DFT results

Within GW (G₀W₀@PBE), tetragonal Br2 N2 Sr2 Ti1 (No. 139) is found to have a calculated smallest direct gap of 1.289 eV.
GeSn6C (Pm) was studied in SCAN (remark: doubtful: it includes the strain energy of another functional's geometry), where its energy of formation equals 0.43 eV/atom.
InGa3Al2P6 (R3) (+0.5% uniaxial strain along [1-100]) was studied in PBEsol, where its mean transverse strain equals -0.121 %.
Within LDA, rocksalt zinc monosulfide (remark: doubtful) is found to have a density of states within about 0.2 eV of the Fermi level of 0.168 states/eV per atom.
cubic Ag2 Ni1 Sn1 (No. 225) (at a pressure of 3 GPa) was studied in LDA, where its volume equals 15.6 Å³/atom.
tetragonal Ge1 Si1 Sn2 (No. 115) (uniaxial strain ε = -0.5% along [110]) was studied in r²SCAN, where its volume equals 27.9 Å³/atom.
Within PET-OMat-S (machine-learned potential), PbSnTe2 (P4/mmm) (+2.4% uniaxial strain along [001]) is found to have an energy relative to the unstrained cell of 5.355 meV/atom and a uniaxial stress, positive in tension of 1.969 GPa.
Within r²SCAN, anti-Ruddlesden-Popper Ba4Sb2O (uniaxial strain ε = -3% along [110]) is found to have an energy relative to the unstrained cell of 7.088 meV/atom and a uniaxial stress, positive in tension of -2.047 GPa.
rhombohedral Al2 Ga3 Sb5 (No. 160) was studied in PBEsol, where its mean electron mass equals 0.03 m_e.
Experimentally, unstrained SiC (cubic, F-43m) has a smallest direct gap of 6.0 eV (300 K). 4H-SiC (P63mc) (+1% biaxial strain in the (10-10) plane) was studied in GW (G₀W₀@PBEsol), where its calculated smallest direct gap equals 4.249 eV.
2H-copper(I) gallium oxide ((0001) plane strained biaxially by +1%) was studied in PBE, where its static permittivity equals 10.8.
WC-type hafnium monosulfide (No. 187) was studied in LDA, where its elastic constant C44 equals 168.9 GPa, its Poisson's ratio (Hill average) equals 0.250, its longitudinal speed of sound in a polycrystal equals 5.523 km/s, its transverse speed of sound in a polycrystal equals 3.188 km/s and its elastic Debye temperature equals 415.8 K.
Within PBEsol, monoclinic zinc tin trioxide (ZnSnO3) (No. 12) is found to have a shortest distance from O to its first shell of neighbours of 1.910 Å and a longest distance from O to its first shell of neighbours of 2.195 Å.
Within r²SCAN, orthorhombic Ge1 Se1 Sn1 Te1 (No. 25) ((001) plane strained biaxially by +1.5%) is found to have a volume of 29.3 Å³/atom.
Within SevenNet-l3i5 (machine-learned potential), InGa2NAs2 (P3m1) is found to have a shear modulus (Hill average) of 11.87 GPa, a Young's modulus (Hill average) of 33.52 GPa, an elastic constant C11 of 68.23 GPa, an elastic constant C12 of 55.92 GPa, an elastic constant C13 of 48.67 GPa and an elastic constant C33 of 149.8 GPa.
orthorhombic Nb1 P2 Ta1 (No. 44) (uniaxial strain ε = +0.5% along [100]) was studied in r²SCAN, where its volume equals 15.9 Å³/atom.
Sr2ZnN2 (I4/mmm) (-1% biaxial strain in the (100) plane) was studied in PBEsol, where its lowest optical phonon at the zone centre (negative if imaginary) equals 107.8 cm⁻¹.
As measured, unstrained BaSb2O6 (P-31m) has a volume of 15.59 Å³/atom (294 K, diffraction). BaSb2O6 (P-31m) (+2.4% biaxial strain in the (0001) plane) was studied in PW91, where its volume equals 17.2 Å³/atom.
tetragonal O1 Se1 Zr1 (No. 129) was studied in PBEsol, where its calculated smallest direct gap equals 0.418 eV.
Within LAK, LuTiNbAl (Pmm2) (on the lattice of LuHfNbAl) is found to have a density of states within about 0.2 eV of the Fermi level of 1.057 states/eV per atom and a mean Fermi velocity of 2.357 10⁵ m/s.
Within PBE, rhombohedral Fe1 Lu1 Ni1 O4 (No. 160) ((0001) plane strained biaxially by +3.6%) is found to have a lattice constant a of 3.542 Å, a lattice constant c of 23.54 Å, a density of 6.886 g/cm³, a mean distance to the nearest neighbour of 1.967 Å, a shortest distance from Ni to its first shell of neighbours of 1.955 Å and a longest distance from Ni to its first shell of neighbours of 2.107 Å.
Within PBEsol, orthorhombic Ge4 Ti1 V1 (No. 22) (uniaxial strain ε = +2% along [010]) is found to have a volume of 15.1 Å³/atom.
Within r²SCAN, rhombohedral N5 Ti3 V2 (No. 166) (uniaxial strain ε = +2% along [0001]) (remark: doubtful) is found to have a density of states within about 0.2 eV of the Fermi level of 0.493 states/eV per atom and an energy relative to the unstrained cell of 4.512 meV/atom.
Experiment gives unstrained Fe1 Ni1 (P4/mmm) a volume of 11.49 Å³/atom (diffraction). rhombohedral Fe1 Ni1 (No. 166) (uniaxial strain ε = +1% along [0001]) was studied in EAM (force field), where its volume equals 11.3 Å³/atom.
Within optB88-vdW, monoclinic Ge6 S1 Se2 Te3 (No. 5) ((001) plane strained biaxially by +0.5%) is found to have a calculated smallest direct gap of 0.202 eV.
tetragonal Li1 Zr1 (No. 129) was studied in r²SCAN, where its energy of formation equals 0.09 eV/atom.
Within PBE, rhombohedral CsGeCl3 (R3m) (-0.75% uniaxial strain along [1-100]) is found to have a lowest optical phonon at the zone centre (negative if imaginary) of 25.00 cm⁻¹.
orthorhombic O8 Ti3 Zr1 (No. 65) was studied in PBE, where its lattice constant a equals 6.626 Å, its lattice constant b equals 6.683 Å, its lattice constant c equals 6.098 Å, its density equals 4.463 g/cm³ and its mean distance to the nearest neighbour equals 1.978 Å.
Within SevenNet-0+D3(BJ) (machine-learned potential), trigonal Ba1 F6 Ga1 Li1 (No. 163) (remark: without LO-TO splitting) is found to have a top optical phonon of 530 cm-1.
Mn2NiAuSb2 (R3m) (-0.5% biaxial strain in the (0001) plane) was studied in PBE, where its volume equals 19.6 Å³/atom.
Within PET-MAD-S 1.6 (machine-learned potential), tetragonal Al1 In2 Lu1 (No. 123) (lattice fixed to that of LuIn2Ga) is found to have an elastic constant C44 of 36.32 GPa, a Poisson's ratio (Hill average) of 0.263, a longitudinal speed of sound in a polycrystal of 3.667 km/s, a transverse speed of sound in a polycrystal of 2.081 km/s and an elastic Debye temperature of 246.8 K.
Within SevenNet-0 (machine-learned potential), cubic As1 Tl1 (No. 221) is found to have a volume of 25.1 Å³/atom.